Computed values

Formula	Symmetry	Theory	Remark	Result	experiment
MgSb2	Pna21	DFT-LDA	doubtful: it includes the strain energy of another functional's geometry	E_f -0.08 eV per atom	-
Au2 Ba1 O4	I41/a	WC	-	atomic volume 15.1 A^3/atom	volume = 15.14 Å³/atom (diffraction)